AuIn2Sn2 [C2/c, monoclinic], +3.6% uniaxial strain along [001], other dimensions held; PET-OMat-S (machine-learned potential); strain energy Es: 5.542 meV atom⁻¹; tension-positive uniaxial stress: 1.788 GPa
Sn3N2P2 [P21/m]; PBEsol; mean first-shell distance ⟨R⟩ for the Sn site: 2.137 angstrom
TiTaSi2 [P-6m2, hexagonal]; PET-OMAD-S (machine-learned potential); volume per atom: 15 Å³/atom
RhCo [P3m1, trigonal], -1.2% biaxial strain in the (0001) plane; PBEsol; volume per atom: 12 Å³/atom
half-Heusler MnPtSn [F-43m, cubic], at 3 GPa; PW91; net magnetization: 1.2 μ_B/atom [experimental value: MnPtSn (C1b, F-43m) at ambient pressure: saturation moment per atom 1.17 μB]
Pb2ZrTiO6 [R3m]; LDA (remark: doubtful: it includes the strain energy of another functional's geometry); relative energy E_rel (reference: P4/mmm structure): -43.48 meV atom⁻¹
Li2PbO3 [Cmc21], on the lattice of Li2GeO3; PBEsol; computed band gap Eg: 1.0 eV
Ta5W2C7 [R-3m, rhombohedral], at 10 GPa; r²SCAN; volume per atom: 11 Å³/atom
ordered W0.875Mo0.125 [C2/m, monoclinic], +1.2% biaxial strain in the (001) plane; r²SCAN; volume per atom: 16 Å³/atom
lithium gallium oxide [P4_12_12, tetragonal]; optB88-vdW; enthalpy of formation: -2.2 eV per atom
B2 iron monoaluminide; r²SCAN; density of states N(E) averaged over approximately EF ± 0.2 eV: 1.016 states/eV per atom; average band velocity magnitude at EF: 3.238 10⁵ m/s; spin polarization near EF: -82.39 %; maximum spin magnetic moment on a single atom: 0.836 μ_B [experimental value: ordered moment 0 μB (for Fe)]
AlAg [R-3m, rhombohedral], on the lattice of AlCu; PBE (remark: without LO-TO splitting); maximum zone-center phonon frequency (no LO-TO splitting): 379 cm⁻¹
Mg2ZrTiO6 [P4/mmm, tetragonal]; AM05; volume per atom: 12 Å³/atom
Ga6P5As [R3, rhombohedral]; SevenNet-0 (machine-learned potential); polycrystalline shear modulus in the Voigt-Reuss-Hill approximation: 30.61 GPa; Hill Young's modulus EH: 80.43 GPa; stiffness matrix element C11: 113.0 GPa; stiffness matrix element C12: 53.03 GPa; stiffness matrix element C13: 46.96 GPa; stiffness matrix element C33: 127.5 GPa
Y2ScGaN4 [P2/m]; PBEsol; volume per atom: 12 Å³/atom
Mn2FeNi [P4/mmm, tetragonal], -0.75% biaxial strain in the (100) plane; PBE; net magnetization: 1.8 μ_B/atom